First-principles data

Ca3 Mn4 O11 Sc2 in Cm was studied in r2SCAN+U, where its calculated band gap equals 0.1 eV. Within HSE06, ordered PtSe0.5S0.5 in P-4m2 is found to have a calculated band gap of 1.4 eV. Na2 Ta1 Te4 Tl1 in I-42m was studied in HSEsol, where its calculated band gap equals 1.4 eV. Within DD-r2SCANH with spin-orbit coupling, Cs2 O3 Ti1 in Cmcm is found to have a calculated band gap of 6.3 eV. N1 Se1 Ta1 in P3m1 was studied in HSE06, where its calculated band gap equals 0.8 eV. Within r2SCAN+rVV10, Cl1 H2 Y1 in R-3m is found to have a calculated band gap of 2.0 eV. Within HSEsol, Ba1 F6 Pb2 in P3 is found to have a calculated band gap of 5.1 eV. In experiments on CsCuHfS3 (Cmcm), the band gap is 1.7 eV (powder, diffuse reflectance). Within HSE06, CsCuHfS3 in Cmcm is found to have a calculated band gap of 1.6 eV. Ni1 P1 Th1 in I4_1md was studied in r2SCAN, where its calculated band gap equals 0.0 eV. Within HSE06, Ag2 O4 V1 in P-1 is found to have a calculated band gap of 0.5 eV. ReNiOs in Ama2 was studied in r2SCAN, where its calculated band gap equals 0.0 eV. Ca1 Ga1 In1 in P6_3/mmc (nonmagnetic calculation) was studied in r2SCAN, where its calculated band gap equals 0.0 eV. Cs3AsF6 in C2/m was studied in HSE06, where its calculated band gap equals 5.9 eV. As measured, Cl1 K1 (Fm-3m) has a band gap of 8.4 eV (rocksalt). Within r2SCAN0, Cl1 K1 is found to have a calculated band gap of 7.6 eV. In experiments on WSb2O6 (P-1), the band gap is 2.42 eV (nanostructure, UV-vis absorption edge of a suspension). Within HSE06, WSb2O6 in Fmm2 is found to have a calculated band gap of 3.2 eV. C1 Cl4 F4 Ti1 in P-1 was studied in r2SCAN, where its calculated band gap equals 3.5 eV. Within HSE06, Bi2 F6 I1 Rb1 in Imm2 is found to have a calculated band gap of 4.3 eV. Within HSE06, Ba2 Pb1 Zn1 in Fm-3m is found to have a calculated band gap of 0.0 eV. B1 F6 K3 in Fm-3m was studied in r2SCAN0, where its calculated band gap equals 10.2 eV. Br6 K1 Lu1 Rb2 in P2_1/c was studied in HSE06, where its calculated band gap equals 5.9 eV. Within HSE06, CuHgTeI in Pmma is found to have a calculated band gap of 1.9 eV. Au1 Br2 Li1 in R-3m was studied in r2SCAN+D4, where its calculated band gap equals 2.9 eV. F6 K2 Li1 Lu1 in Fm-3m was studied in r2SCAN0, where its calculated band gap equals 10.3 eV. Experimentally, Li1 Ni1 O2 (R-3m) has a band gap of 0.4 eV (powder). Within r2SCAN+U, Li1 Ni1 O2 in C2 is found to have a calculated band gap of 0.9 eV.